Simulation summary

r2SCAN gives rhombohedral SbSiTe3 (space group No. 148) a magnetic moment per atom of 0.00 μB/atom.
r2SCAN+rVV10 gives the tetragonal In2BiAs(1 0 1) surface (space group No. 122) a surface energy per unit area of 0.64 J/m2.
r2SCAN gives rhombohedral Sc2AsTe (space group No. 166) (wavelength: 633, thickness: 10) a lowest principal plasma energy of 2.58 eV, an ω_p,mid/ω_p,max (principal values) of 1, a transparency bandwidth above the lowest plasmon energy of 0.00 eV, a spectral reflectance at 633 nm of 32 %, a plasmonic quality factor −ε_1/ε_2 at 633 nm of 0.00 and a lightness L* of 63.
r2SCAN with the gap of HSE06, with independent particles gives monoclinic Ag5Cr2F12 (space group No. 12) an extinction coefficient κ of the film at a wavelength of 193 nm of 0.25 and an index of refraction of the film at 193 nm of 1.64.
r2SCAN gives hexagonal Ti5Al3C (space group No. 193) an average volume per atom of 15.3 Å^3/atom.
r2SCAN gives hexagonal Ra3Co(CN)3 (space group No. 176) a magnetic moment per atom of 0.00 μB/atom.
When CaGeO3 (Pnma) is measured, the volume is 10.32 Å³/atom (diffraction). r2SCAN predicts that rhombohedral CaGeO3 (space group No. 148) has an average volume per atom of 11.6 Å^3/atom.
r2SCAN predicts that MnCo2Ga3 (space group P4/mmm) has a rigidity modulus of 64 GPa and a Young's modulus of 165 GPa.
r2SCAN gives tetragonal BaInAlTe4 (space group No. 125) a largest eigenvalue of κ_lat (r2SCAN, phonon BTE, T = 300 K) of 2.17 W/m·K and a lattice thermal conductivity enhancement on isotopic purification at 300 K (r2SCAN) of 0.91 %.
r2SCAN predicts that Ti6IrGa (space group Pm-3) has an average volume per atom of 16.0 Å^3/atom.
Boltzmann equation in r2SCAN+rVV10 gives orthorhombic K2CuNbS4 (space group No. 70) a relative coherence contribution to the lattice thermal conductivity at 300 K (BTE, r2SCAN) of 19.81 %, a max/min LTC anisotropy at 300 K (DFT-r2SCAN + BTE) of 3.36, a smallest principal value of the lattice thermal conductivity tensor at 300 K from the Boltzmann transport equation with r²SCAN of 0.48 W/m·K, an average phonon linewidth-to-frequency ratio at 300 K from the Boltzmann transport equation with r2SCAN of 5.12 % and an average lattice thermal conductivity at 300 K from the Boltzmann transport equation with r2SCAN of 0.90 W/m·K.
HSE06 predicts that Ba2MgTe3 (space group Pnma) has a calculated bandgap of 2.29 eV.
revTPSS gives Ir3Cu (space group Pm-3m) a magnetic moment per atom of 0.00 μB/atom.
HSE06+D3 predicts that GaAlBi2 (space group R3m) has a ΔE_f of 0.06 eV per atom.
r2SCAN gives the orthorhombic HoCoSi2(1 0 0) surface (space group No. 63) (spin polarization neglected) a surface energy per unit area of 1.81 J/m2.
r2SCAN gives hexagonal ZrMn6Ga2Sn4 (space group No. 191) a magnetic moment per atom of 1.57 μB/atom.
AMSET without the carriers' screening of phonons (r2SCAN's bands fitted to HSE06's, with spin-orbit coupling) predicts that chalcopyrite AgGaTe2 has a ratio of POP to total scattering rate for holes in the pristine crystal at T = 600 K of 92 %, an AMSET p-type PF_best/PF_worst at 600 K and the optimal doping for the best axis of 1.2, a (S²σ)_max for hole doping along the highest-PF axis (AMSET, T = 600 K) of 19.4 μW/(cm K²), a hole conductivity σ_p from AMSET (10¹⁹ holes/cm³, 600 K) of 70 S/cm and an AMSET carrier mobility at a p-type doping level of 10¹⁹ cm⁻³ and T = 600 K of 44 cm²/Vs.
r2SCAN+DMFT at 600 K with a fixed double counting gives orthorhombic LaMn6Ge6 (space group No. 65) a relative change in resistivity for a tenfold reduction in the assumed scattering rate of 1 %, a DMFT power factor in the paramagnetic state at 600 K of 0.3 μW/(cm K²) and a paramagnetic DMFT electronic thermal conductivity at 600 K of 6.3 W/m·K.
r2SCAN gives orthorhombic SrMgF4 (space group No. 36) a ΔE_f of -4.02 eV per atom.
r2SCAN gives cubic Co2Ru (space group No. 227) a calculated bandgap of 0.00 eV.
r2SCAN predicts that orthorhombic La4O4TeS2 (space group No. 38) has a rigidity modulus of 27 GPa and a Young's modulus of 73 GPa.
r2SCAN+rVV10 gives the monoclinic Tl2Cu2ZrTe4(4 0 -3) surface (space group No. 12) a work function Φ of 4.49 eV.
r2SCAN predicts that the wurtzite LiCl(10-10) surface has a surface energy per unit area of 0.25 J/m2.
Boltzmann equation in PET-OMat, on a structure that the potential relaxed and DFT didn't predicts that orthorhombic Cr2SiO4 (space group No. 70) (temperature: 300) has a MLIP-BTE ⟨κ_lat⟩ at 300 K of 5.56 W/m·K, a largest principal value of the lattice thermal conductivity tensor at 300 K (machine learning interatomic potential, phonon BTE) of 8.59 W/m·K, a LTC in the most thermally resistive direction at 300 K from the phonon Boltzmann equation with MLIP force constants of 2.90 W/m·K, a κ_L,max/κ_L,min at 300 K (MLIP, BTE) of 2.96, a direction-averaged LTC in the isotopically pure limit at 300 K (MLP-based phonon BTE) of 5.58 W/m·K and a MLIP-predicted mean relative line width of the phonon modes at 300 K from the Peierls-Boltzmann equation of 3.14 %.
r2SCAN gives rhombohedral Ga3O3N (space group No. 166) a ΔE_f of -1.61 eV per atom.
Boltzmann equation in r2SCAN gives tetragonal CaCdO2 (space group No. 123) a relative coherence contribution to the lattice thermal conductivity at 300 K (BTE, r2SCAN) of 2.12 %, a max/min LTC anisotropy at 300 K (DFT-r2SCAN + BTE) of 1.16, a smallest principal value of the lattice thermal conductivity tensor at 300 K from the Boltzmann transport equation with r²SCAN of 10.81 W/m·K, an average phonon linewidth-to-frequency ratio at 300 K from the Boltzmann transport equation with r2SCAN of 4.08 % and an orientationally averaged κ_lat at 300 K from r2SCAN of 12.0 W/m·K.
Measurements on LiHg (Pm-3m) find a volume of 17.76 Å³/atom (diffraction). r2SCAN predicts that CsCl-type LiHg (space group No. 221) has an average volume per atom of 17.9 Å^3/atom.
r2SCAN+U, of the electrons alone, at long wavelengths gives monoclinic Zn3Mo2O8(TeO3) (space group No. 12) an optical anisotropy Δn of 0.089 and a refraction index of 2.082.
When Hf3N4 (cubic (c-Hf3N4), I-43d) is measured, the density is 13.06 g/cm³. r2SCAN+rVV10 gives orthorhombic Hf3N4 (space group No. 62) a D_calc of 12.32 g/cm³ and an E_coh of 7.49 eV per atom.
r2SCAN predicts that tetragonal MnCoGa (space group No. 107) has a largest local moment of 3.55 Bohr magnetons, a saturation magnetization of 1.52 T, an abs((N_↑ − N_↓)/(N_↑ + N_↓)) at E_F of 100 % and an energy gain of the FM state over the most stable alternative spin configuration of 51 meV per magnetic atom.
r2SCAN predicts that orthorhombic SrCaCd2O4 (space group No. 65) has a ΔE_f of -2.17 eV per atom.
HSE06 predicts that trigonal Th2(CN2)N2 (space group No. 164) has a magnetic moment per atom of 0.00 μB/atom.